First-principles data

| Crystal | Symmetry | Case | measured | Functional | Remark | Highest optical phonon frequency at Γ [cm^-1] |
|---|---|---|---|---|---|---|
| MgSiO3 post-perovskite | No. 63 | - | MgSiO3 (R-3): highest zone-centre phonon = 802 cm⁻¹ (powder, 293 K, Raman spectroscopy) | DFT (PBEsol) | without LO-TO splitting | 803 |
| Ta2Nb7 | C2/m | +2% biaxial strain in the (100) plane, other dimensions held | - | DFT (PBEsol) | without LO-TO splitting | 184 |
| LaCo2Ga2B | P4/mmm | - | - | DFT (r2SCAN) | without LO-TO splitting | 526 |
| CuAuSn | No. 139 | +4.5% uniaxial strain along [110], other dimensions held | - | MACE-MPA-0 (machine-learned potential) | without LO-TO splitting | 152 |